DFT results

kesterite CZTSe, P = 1.5 GPa by r2SCAN meta-GGA -> change in cell volume -2.165 %
C1 Mg1 Ti2 (P6₃/mmc) by AM05+SOC -> calculated E_gap 0.00 eV
Ag1 Pd2 Zn6 (P6̄2m) by MACE-MPA-0 (machine-learned potential) -> C44 14.06 GPa, Poisson's ratio from the Hill-averaged bulk and shear moduli 0.395, v_L (polycrystal) 3.793 km/s, polycrystalline transverse sound velocity 1.579 km/s, θ_D from elastic constants 214.3 K
rock-salt indium phosphide (Fm3̄m), +1% equibiaxial strain in (110), other strain components zero by DFT (PBEsol) (remark: without LO-TO splitting) -> highest-frequency Γ mode without LO–TO splitting 167 1/cm [measured: unstrained InP (zinc blende (B3), F-43m): highest zone-centre phonon 306.9 cm⁻¹ (confocal micro-Raman)]
Be1 P1 Pb2 Sb3 Zn1 (P1) by PET-OMat-S (machine-learned potential) -> arithmetic mean of the Voigt and Reuss shear moduli 20.30 GPa, Hill Young's modulus E_H 52.72 GPa, Poisson's ratio from the Hill-averaged bulk and shear moduli 0.299, v_L (polycrystal) 3.366 km/s, polycrystalline transverse sound velocity 1.803 km/s, θ_D from elastic constants 194.2 K
C4 Cr1 Si2 Ti1 (P3m1) by r2SCAN meta-GGA -> lowest ω_opt(Γ) (< 0 if imaginary) 87.37 1/cm
HfFe5 (Cmmm) by HSEsol -> net magnetization 2.06 μB/atom
Rb2LiIrO6 (Fm-3m) by DFT (PBEsol) -> arithmetic mean of the Voigt and Reuss shear moduli 18.99 GPa, Hill Young's modulus E_H 50.41 GPa, C11 57.97 GPa, C12 44.11 GPa, C44 36.24 GPa